Ti2MoC3 (space group P63/mmc) by r2SCAN -> E_form -0.8 eV/atom
Zn2SnAs2Se (space group I-4m2), temperature: 300 by HSE06 -> κ_L,c (300 K, BTE, HSE06) 10.16 W/m-K
Mg2Zr3C2O3 (space group P3m1) by r2SCAN -> E_form -2.1 eV/atom
TlBiSe2 (space group P4/mmm) by r²SCAN+rVV10 -> G-modulus 22 GPa, Young's modulus (Y) 59 GPa
platinum titanium oxide Pt2TiO6 (space group P4_2/mnm), (110) face by r²SCAN+U -> work function 6.8 eV
monoclinic metaboric acid (HBO2) by r2SCAN -> mean atomic volume 9 Å³ per atom [measured: volume = 8.87 Å³/atom (diffraction)]
CuHgZnGaTe4 (space group I-4), temperature: 300 by Boltzmann equation in PET-MAD, on a structure that the potential relaxed and DFT didn't -> relative coherence contribution to the lattice thermal conductivity at 300 K (BTE, machine-learned potential) 2.43 %, relative contribution of four-phonon processes to the scattering of heat-carrying modes at 300 K, from the Boltzmann transport equation with a machine-learned potential 18.5 %, MLIP-BTE mean free path Λ_50 at 50% thermal conductivity accumulation at 300 K 99.7 nm, κ_ph(300 K) along a from Boltzmann transport with a machine-learned force field 2.69 W/m-K, lattice thermal conductivity along the b axis at 300 K from the Boltzmann transport equation with a machine-learning potential 2.69 W/m-K, c-axis lattice thermal conductivity at 300 K from the Boltzmann transport equation with a machine-learned potential 2.52 W/m-K
ordered Zr0.25Ti0.75 (space group Pmmn), (210) face by r2SCAN -> work function 3.6 eV
CuBO2 (space group I-42d) by r2SCAN -> G-modulus 80 GPa, Young's modulus (Y) 214 GPa
magnesium nickel manganese oxide Mg3Ni2Mn3O8 (space group R-3m) by r²SCAN+U -> density 5.08 g/cm^3, E_hull (compound itself excluded from the hull) 34 meV per atom
potassium tantalum tungsten oxide KTaWO6 (space group P3) by r²SCANh, of the electrons alone, at long wavelengths -> optical birefringence 0.400, real part of the refractive index 1.829
Ba2Mn2TiSi2O9(PO4) (space group P-1) by r²SCAN+U (remark: the magnetic order is undecided) -> total magnetic moment per atom 0.4 Bohr magnetons per atom
bismuth gallium oxide BiGa2O4 (space group I4_1/amd) by r2SCAN -> density 6.17 g/cm^3, E_hull (compound itself excluded from the hull) 151 meV per atom, cohesive energy (E_coh) 4.42 eV/atom, N(E_F) 0.03 per eV per atom
Mg2Ni4SiO8 (space group I4/mmm) by HSE06 -> highest zone-centre vibrational wavenumber from HSE06, excluding the LO shift 671 cm-1, HSE06 I_IR of the most intense line 3188 km/mol per formula unit, total IR intensity per unit volume (HSE06) 64.16 km/mol per Å³, HSE06 IR intensity ratio I_max/ΣI 35 %, position of the strongest IR peak (HSE06) 404 cm-1
Fe2TaGa (space group Fm-3m), (210) surface by r2SCAN -> work function 4.2 eV
Sc2WOs3 intermetallic (space group P6_3/mmc), (11-20) face by LDA -> work function 4.3 eV